First-principles data

BaZr6S8 (R-3) by DFT-PBE → density 4.30 g/cm³, cohesive energy 5.74 eV/atom, states at Fermi level 1.01 per eV per atom
YMgSi (I4/mmm) by DFT-r2SCAN → volume 21.8 Å³ per atom
MnVB (Pnma) by DFT-r2SCAN → largest atomic moment 1.48 μB, size of the spin polarisation at Fermi level 48 %
Ni2Co3Y (P6/mmm) by DFT-PBEsol → largest atomic moment 1.49 μB, magnetisation 0.70 T, size of the spin polarisation at Fermi level 72 %, lead of parallel spins over the best other order 25 meV per magnetic atom
InFeI4Br (P1) by r2SCAN+U+rVV10 → energy of formation -0.53 eV per atom
AuAgRb2Br6 (I4/mmm), start: r²SCAN by G0W0@r2SCAN → least direct gap by G0W0 from r2SCAN 0.66 eV, excess of the least direct gap over the band gap by G0W0 from r2SCAN 0.10 eV
BaAgF4 (I4/mcm) by DFT-r2SCAN → calculated band gap 1.33 eV
WTiBa3O8 (R3m) by DFT-HSE06 → calculated band gap 4.90 eV
MoNbSi2N5 (R3m) by DFT-r2SCAN → density 5.50 g/cm³, cohesive energy 6.14 eV/atom, states at Fermi level 0.04 per eV per atom
NaFeCr2O8 (C2/m) by DFT-PBE → largest atomic moment 3.61 μB, magnetisation 0.00 T, lead of parallel spins over the best other order -42 meV per magnetic atom
Pt2PbO6 (Pmn2_1) by DFT-r2SCAN → density 9.94 g/cm³, energy above competing phases 42 meV/atom, cohesive energy 4.17 eV/atom
Cr5RbTe6Se2 (C2/m) by DFT-r2SCAN → net moment 1.07 μB per atom
CaRh3Ge2 (P6/mmm) by DFT-r2SCAN → energy of formation -0.76 eV per atom
NiF2 (P-31m) by r2SCAN+rVV10 → bulk modulus 126 GPa [measured: NiF2 (P42/mnm): bulk modulus = 119 GPa]
AlNaS2 (R-3m) by DFT-HSE06 → calculated band gap 3.57 eV
LiBS2O8 (P-4) by DFT-r2SCAN → volume 11.7 Å³ per atom
Na2FeSe2 (Ibam), double counting: following, kelvin: 600 by PBEsol+DMFT at 600 K → magnetic ions' share of the states at the poorer edge of that gap 76 %
NiAg3TeF3 (P6_322) by DFT-PBE → volume 18.6 Å³ per atom
PbCa2 (Fm-3m) by DFT-HSE06 → calculated band gap 1.02 eV [measured: PbCa2 (PbCl2 type, Pnma): band gap = 0.46 eV]
LiMgVF6 (P42nm) by r2SCAN+U → energy of formation -3.43 eV per atom
Co2CsO4 (I-4) by r2SCAN+U → volume 19.3 Å³ per atom
Cs3MgBr4Cl (I4/mcm) by r2SCAN+rVV10 → density 3.83 g/cm³, energy above competing phases 41 meV/atom, cohesive energy 3.28 eV/atom
K2CuCl3F (Amm2) by r2SCAN+rVV10 → volume 24.5 Å³ per atom
Pb2MgCa3 (I-42d) by DFT-HSE06 → calculated least direct gap 1.07 eV